DFT results

| Formula | Symmetry | Functional | Remark | Result | measured |
|---|---|---|---|---|---|
| tetragonal MgZrN2 | I4_1/amd, No. 141 | r2SCANh | - | average volume per atom 11.4 Å^3/atom | - |
| YHf3N4 | R-3m | DFT (PBEsol) | - | average volume per atom 12.0 Å^3/atom | - |
| Zr2Se | P63/mmc | r2SCAN+rVV10 | - | total magnetic moment per atom 0.00 μB per atom | - |
| hexagonal Ni2Ta9S6 | P-62m, No. 189 | DFT (r2SCAN) | - | formation energy per atom -0.84 eV/atom | - |
| orthorhombic TaCoSi | Pnma, No. 62 | DFT (r2SCAN) | - | ρ 11.38 g/cc; energy relative to competing phases -119 meV per atom; cohesive energy per atom 6.46 eV/atom; density of states at the Fermi level 0.22 per eV per atom | - |
| monoclinic CsEuAsSe3 | P2_1/c, No. 14 | hybrid DFT (HSE06) | - | calculated band gap 1.79 eV | - |
| zinc-blende gallium monoarsenide | F-43m, No. 216 | DFT (r2SCAN) | - | r2SCAN electronic dielectric constant 11.48 | electronic permittivity = 10.75 (zincblende) |
| tetragonal Hf8N5 | P-4m2, No. 115 | the RPA on formation and cohesion (on r2SCAN's orbitals) | - | formation energy in the random phase approximation -1.36 eV/atom; atomisation energy per atom within the random phase approximation (RPA) 7.10 eV/atom | - |
| cubic Si3As4 | P-43m, No. 215 | r2SCAN+rVV10 | - | formation energy E_f of the most favorable swap defect between two different elements 1.46 eV | - |
| TmNiSb | F-43m | r2SCAN+rVV10 | another defect is cheaper | formation energy E_f of the most favorable swap defect between two different elements 7.12 eV | - |
| tetragonal Y2Be2GeO7 | P-42_1m, No. 113 | DFT (r2SCAN) | - | ρ 4.82 g/cc; energy relative to competing phases -18 meV per atom; cohesive energy per atom 6.40 eV/atom | - |
| cubic TiCo | Pm-3m, No. 221 | DFT (PBEsol) | - | formation energy per atom -0.40 eV/atom | formation enthalpy = -82.6 kJ/mol (298 K, direct synthesis calorimetry) |
| (013)-oriented orthorhombic Ba2GaN surface | Pnma, No. 62 | DFT (r2SCAN) | - | electron work function 2.26 eV | - |
| hexagonal NbV3Se8 | P-6m2, No. 187 | r2SCAN+rVV10 | - | ρ 5.79 g/cc; energy relative to competing phases 29 meV per atom; cohesive energy per atom 4.48 eV/atom; density of states at the Fermi level 0.12 per eV per atom | - |
| orthorhombic ZrPt | Cmcm, No. 63 | DFT (r2SCAN) | - | formation energy per atom -1.21 eV/atom | formation enthalpy = -190 kJ/mol |
| cubic ScIr7 | Fm-3m, No. 225 | DFT (r2SCAN) | - | average volume per atom 14.5 Å^3/atom | - |